When hexagonal In₃PAs₂ [#186] is calculated with SCAN0, the calculated width of the largest electronic gap close to E_F is 1.511 eV and the calculated E_LUMO − E_HOMO is 1.511 eV. Experimentally, In3PAs2 (alloy, F-43m) has a band gap of 0.7 eV (0 K, transmission edge and photoluminescence).
We ran r²SCAN+D3(BJ) on orthorhombic Mg₂Al₄Si₅O₁₈ [#66] and found that its calculated width of the largest electronic gap close to E_F is 5.649 eV and its calculated E_LUMO − E_HOMO is 5.649 eV.
When Mg substituting for Pb in rock-salt PbTe [Fm-3m] (1 in 16) is calculated with PBEsol+U, the calculated width of the largest electronic gap close to E_F is 0.723 eV and the calculated E_LUMO − E_HOMO is 0.723 eV. Experimentally, undoped PbTe (Fm-3m) has a band gap of 0.29 eV (bulk).
We ran N12-SX on phosphorus replacing vanadium in rhombohedral Sr₃V₂O₈ [#166] (substituted fraction x = 1/8) and found that its calculated width of the largest electronic gap close to E_F is 5.410 eV and its calculated E_LUMO − E_HOMO is 5.410 eV. When undoped Sr3V2O8 (R-3m) is measured, the optical gap is 3.75 eV (powder, diffuse reflectance edge).
We ran HSE06 on orthorhombic Hf₂Pt₂AlSb [#43] and found that its calculated width of the largest electronic gap close to E_F is 1.367 eV and its calculated E_LUMO − E_HOMO is 1.367 eV.
We ran PBE0 on palladium replacing copper in delafossite CuGaO₂ (14.3% Pd doping) (remark: doubtful) and found that its calculated width of the largest electronic gap close to E_F is 1.654 eV. Experiment gives undoped CuGaO2 (R-3m) a band gap of 2.55 eV (powder, optical absorption).
We ran optB86b-vdW on strontium replacing barium (site 2 of 2) in trigonal Ba₃HfSn₂O₉ [#164] (substituted fraction x = 1/9) and found that its calculated width of the largest electronic gap close to E_F is 2.687 eV and its calculated E_LUMO − E_HOMO is 2.687 eV.
When orthorhombic InGa₃As₂Sb₂ [#35] is calculated with HSE06, the calculated width of the largest electronic gap close to E_F is 0.381 eV and the calculated E_LUMO − E_HOMO is 0.381 eV.
We ran LDA on a neutral Sc vacancy in a sheet of ScSeCl (36-atom cell) and found that its calculated width of the largest electronic gap close to E_F is 1.029 eV and its calculated E_LUMO − E_HOMO is 0.109 eV.
When triclinic YPSe₄ [#2] is calculated with HSE06+D3(BJ), the calculated width of the largest electronic gap close to E_F is 2.027 eV and the calculated E_LUMO − E_HOMO is 2.027 eV.
We ran r²SCAN+rVV10 on platinum replacing tungsten in orthorhombic Ba₂WO₅ [#62] (substituted fraction x = 1/4) and found that its calculated width of the largest electronic gap close to E_F is 2.345 eV and its calculated E_LUMO − E_HOMO is 0.017 eV. As measured, undoped Ba2WO5 (Pnma) has a band gap of 3.9 eV (powder, UV-vis diffuse reflectance).
We ran HSE06 on a neutral oxygen monovacancy (next to 4 Ca and 2 Sr) in tetragonal SrCaO₂ [#123] (32-atom supercell) and found that its calculated width of the largest electronic gap close to E_F is 3.090 eV and its calculated E_LUMO − E_HOMO is 1.403 eV.
When a neutral Cd interstitial in KAgCdS2 [P2/c] (30-atom cell) is calculated with r2SCAN, the calculated width of the largest electronic gap close to E_F is 1.171 eV and the calculated E_LUMO − E_HOMO is 1.171 eV. In the lab, undoped KAgCdS2 (alloy, P-3m1) shows a band gap of 1.92 eV (diffuse reflectance).
We ran HSE06 on ruthenium replacing nickel in monoclinic NiWO₄ [#13] (substituted fraction x = 1/4) (remark: not the ground state) and found that its calculated width of the largest electronic gap close to E_F is 1.893 eV, its calculated E_LUMO − E_HOMO is 1.417 eV, its total magnetic moment per cell is 6 μ_B and its maximum spin magnetic moment on a single atom is 1.757 μ_B. In the lab, undoped NiWO4 (monoclinic wolframite, P2/c) shows a band gap of 3.0 eV (powder, 300 K, optical absorption).
When hafnium replacing nickel in ilmenite NiTiO₃ (substituted fraction x = 1/8) is calculated with r²SCAN+rVV10 (remark: not the ground state), the calculated width of the largest electronic gap close to E_F is 1.845 eV and the calculated E_LUMO − E_HOMO is 0.000 eV.
We ran HSE06 on a neutral nitrogen monovacancy (site 2 of 2) in monoclinic Sc₅GaN₆ [#12] (36-atom supercell) and found that its calculated width of the largest electronic gap close to E_F is 0.711 eV and its calculated E_LUMO − E_HOMO is 0.000 eV.
When ullmannite-type IrSbSe is calculated with WC, the calculated width of the largest electronic gap close to E_F is 1.140 eV and the calculated E_LUMO − E_HOMO is 1.140 eV.
When a neutral cadmium monovacancy (site 2 of 5) in trigonal Cd₅ZnS₃Se₃ [#156] (36-atom supercell) is calculated with PBEsol (remark: doubtful), the calculated width of the largest electronic gap close to E_F is 0.510 eV.
When neutral antisite cesium on the potassium sublattice in trigonal CsKCd₂P₂ [#164] (24-atom supercell) is calculated with PBEsol, the calculated width of the largest electronic gap close to E_F is 0.384 eV and the calculated E_LUMO − E_HOMO is 0.384 eV.
We ran vdW-DF3-opt2 on a neutral Se-on-Te antisite in WSeTe [Pmmn] (24-atom cell) and found that its calculated width of the largest electronic gap close to E_F is 0.834 eV and its calculated E_LUMO − E_HOMO is 0.834 eV.
We ran HSE06 on Si4CGe3 [C2] and found that its calculated width of the largest electronic gap close to E_F is 1.011 eV and its calculated E_LUMO − E_HOMO is 1.011 eV.
When a neutral O vacancy (site 3 of 3) in BiGaO3 [Pmc21] (30-atom cell) is calculated with SCAN, the calculated width of the largest electronic gap close to E_F is 1.514 eV and the calculated E_LUMO − E_HOMO is 1.514 eV.
When a neutral Se-on-S antisite (site 1 of 2) in Cd5S2SeTe2 [Cm] (30-atom cell) is calculated with HSE06, the calculated width of the largest electronic gap close to E_F is 1.316 eV and the calculated E_LUMO − E_HOMO is 1.316 eV.
When antimony replacing cadmium in orthorhombic Cd₂ZnO₃ [#44] (substituted fraction x = 1/10) is calculated with HSE06, the calculated width of the largest electronic gap close to E_F is 1.306 eV and the calculated E_LUMO − E_HOMO is 0.000 eV.